PBEsol run on Sb4AlNAs4 [I-4], +1% uniaxial strain along [110], other dimensions held finished: density of electronic states g(E) within roughly 0.2 eV on either side of the Fermi level = 0.196 states/eV per atom, E_strain = 0.427 meV/atom, tension-positive uniaxial stress = 0.618 GPa
optB86b-vdW run on trigonal Ni2Pt7 [P-31m] finished: magnetic moment per atom = 0.36 μ_B/atom
SevenNet-l3i5 (machine-learned potential) run on CuCdScS3 [Cm], on the lattice of CuCdGaS3 (remark: without LO-TO splitting) finished: highest optical phonon frequency at Γ = 359 cm-1
SevenNet-0 (machine-learned potential) run on Ba3PbSn2O9 [P-3m1] finished: second-order elastic constant C44 = 73.93 GPa, Poisson's ratio (Voigt–Reuss–Hill average) = 0.253, isotropic aggregate V_P = 5.470 km/s, polycrystalline shear wave velocity = 3.145 km/s, Θ_D (elastic) = 418.9 K
r2SCAN run on B2 IrTi (remark: doubtful) finished: mean Fermi velocity ⟨v_F⟩ = 3.016 10⁵ m/s
HSE12s run on rhombohedral F6GaV [R-3], +0.75% (0001) biaxial strain finished: magnetic moment per atom = 0.25 μ_B/atom
RS-DDH run on monoclinic Cd2MgSSeTe [Cm], +2% (001) biaxial strain finished: theoretical direct band gap = 2.166 eV
MN15 run on NaCaSb [F-43m] finished: theoretical E_gap = 3.02 eV
PET-MAD-S 1.6 (machine-learned potential) run on orthorhombic Mg3Se2Te [Imm2] (remark: without LO-TO splitting) finished: highest optical phonon frequency at Γ = 296 cm-1
r2SCAN+rVV10 run on tetragonal CrF5Rb2 [P4/mmm], +1.5% (001) biaxial strain finished: magnetic moment per atom = 0.00 μ_B/atom
HSEsol run on GdIr2Si2 [I4/mmm], +1% biaxial strain in the (001) plane finished: magnetic moment per atom = 0.00 μ_B/atom
r2SCAN run on trigonal HgTe2Zn [P3m1], -3% (11-20) biaxial strain finished: lowest ω_opt(Γ) (< 0 if imaginary) = 13.34 cm-1
LDA run on hcp Ag finished: density of electronic states g(E) within roughly 0.4 eV on either side of the Fermi level = 0.271 states/eV per atom
MS1 run on orthorhombic AlO8ScTa2 [Imm2] finished: reciprocal of the direction-averaged inverse hole effective mass = 2.037 m_e
rVV10 run on monoclinic Ga2In2Se3Te [Cm] finished: ΔE_f = -0.45 eV/atom
PBEsol run on cubic F6MgZr [Fm-3m] finished: atomic volume = 15.9 A^3/atom
LDA run on tetragonal Ge2W [I4/mmm] finished: atomic volume = 14.6 A^3/atom
SCAN run on tetragonal Hf3MoRu2 [P4/mmm] finished: atomic volume = 16.8 A^3/atom
r2SCAN run on SbB3As4 [P-4m2] finished: density of electronic states g(E) within roughly 0.2 eV on either side of the Fermi level = 0.205 states/eV per atom
MACE-MPA-0 (machine-learned potential) run on tetragonal BrCs2INa2O [I4mm] (remark: without LO-TO splitting) finished: highest optical phonon frequency at Γ = 284 cm-1
PBEsol+D3(BJ) run on B4N3P [Pm] finished: electron effective mass m* = 0.43 m_e
r2SCAN run on hexagonal Pt5W [P-62m], +1% axial strain in the [1-100] direction finished: mean strain normal to the load axis = -0.339 %
r2SCAN run on tetragonal MgNb2Ni3 [P4/mmm], +1.6% (001) biaxial strain finished: atomic volume = 14.1 A^3/atom
PBEsol run on cubic MgPtRhSc [F-43m] finished: direction-averaged Drude plasma frequency = 4.727 eV, direction-averaged ρλ = 12.87 10⁻¹⁶ Ω m², Poisson's ratio (Voigt–Reuss–Hill average) = 0.373
MACE-MPA-0 (machine-learned potential) run on NiAs-type CrTe finished: lowest ω_opt(Γ) (< 0 if imaginary) = 98.26 cm-1
MACE-MPA-0 (machine-learned potential) run on hexagonal C2Hf4SeSn [P-6m2] (remark: without LO-TO splitting) finished: highest optical phonon frequency at Γ = 454 cm-1
optB86b-vdW run on tetragonal F4Ta [I4/mmm] finished: theoretical E_gap = 0.00 eV
QSGW run on MgZnO2 [P-4m2], at 1.5 GPa finished: theoretical direct band gap = 5.606 eV [observed: MgZnO2 (alloy, P63mc): band gap 4.5 eV (film)]
PBEsol run on Ta2TiCo9 [P-3m1] finished: density of electronic states g(E) within roughly 0.4 eV on either side of the Fermi level = 1.188 states/eV per atom
evGW0@r2SCAN run on tetragonal AsFNa2Sr [P4/mmm] finished: theoretical E_gap = 1.79 eV
PBEsol run on tetragonal CaSe4SiTl2 [I-42m] (remark: without LO-TO splitting) finished: highest optical phonon frequency at Γ = 389 cm-1
PBEsol run on SrTiGe [P4/nmm] finished: bulk modulus B_0 = 23 GPa